| formula | symmetry | case | experiment | method | remark | result |
|---|---|---|---|---|---|---|
| orthorhombic Ru2Cl3Br3 | #38 | neutral Br vacancy (VBr) (site 2 of 2), 32-site supercell | - | rVV10 | - | mean radial displacement of the defect's first coordination shell (positive outward) 0.115 Å; maximum change in position of a host atom 0.189 Å |
| cubic Cd4TeSe3 | #215 | - | - | rSCAN | doubtful: it includes the strain energy of another functional's geometry | CdTe–CdSe mixing energy (F-43m endmembers as reference) 11.61 meV per atom |
| HgP4 | P21/c | (010) surface, 7.8 Å film | - | LDA | - | ionization potential 5.1 eV |
| trigonal Cd2HgZnTe4 | #156 | Te-site As (AsTe) (next to 3 Hg and 1 Zn), 1-in-16 replacement | - | SevenNet-l3i5 (machine-learned potential) | - | substitution energy E_sub 0.6 eV |
| monoclinic TiNb2TaC4 | #10 | neutral Ta vacancy (VTa), relative to the pure elements, supercell of 32 atoms | - | optB86b-vdW | doubtful: it includes the strain energy of another functional's geometry | defect formation enthalpy ΔHf 5.6 eV |
| monoclinic Mg6CdHgF16 | #12 | - | - | r²SCAN | - | Mg3CdF8–Mg3HgF8 mixing energy (P2/m endmembers as reference) 0.925 meV per atom |
| cubic Ba2ZrTiO6 | #225 | O-site N (NO), 8.33% N doping | undoped Ba2ZrTiO6 (alloy, Pm-3m): band gap = 3.3 eV (diffuse reflectance) | PBE | - | calculated largest gap near EF 1.183 eV; calculated energy separation between the highest filled and lowest empty states 0.000 eV |
| monoclinic Hf5C2N3 | #12 | N-site O (ON) (site 2 of 2), 1-in-9 replacement | - | SevenNet-0 (machine-learned potential) | - | substitution energy E_sub -1.5 eV |
| monoclinic Cd2Hg2MgZn3Se8 | #8 | - | - | LDA | - | directional harmonic mean hole mass ⟨1/mh*⟩⁻¹ 0.108 m₀ |
| monoclinic Ti3MoSi2C6 | #5 | neutral Si vacancy (VSi), 36-site supercell | - | PBEsol | doubtful: the average over energy may be far from the value at the Fermi level itself, and can even change the other way | DOS within ~0.4 eV of EF 0.294 states/eV per atom |
| NbGe2 | P3212 | neutral Ge vacancy, 27-atom cell, Ge-rich | - | PBE | - | defect formation enthalpy ΔHf 1.7 eV |
| sodium iodide | - | slab cut parallel to the (110) plane, around 11 Å in thickness | - | PBEsol+D3(BJ) | - | calculated minimum direct band gap 3.351 eV |